Simulation summary

In2Al2BAs5 (Cm) | GGA-PBEsol | ΔHf: -0.14 eV/atom
CaGa₂ intermetallic (P6₃/mmc) | revPBE (remark: doubtful: it includes the strain energy of another functional's geometry) | ΔHf: -0.52 eV/atom; vs measured: formation enthalpy = -116 kJ/mol, or -0.402 eV per atom (give or take 0.05, at 298 K, by liquid-gallium solution calorimetry)
cubic AlN (F4̄3m) | r²SCAN | ΔHf: -1.61 eV/atom; vs measured: AlN (hexagonal, P63mc): formation enthalpy = -318 kJ/mol (298 K)
In₄P₃N (P4̄3m) | PET-MAD-S 1.6 (machine-learned potential) | ΔHf: -0.21 eV/atom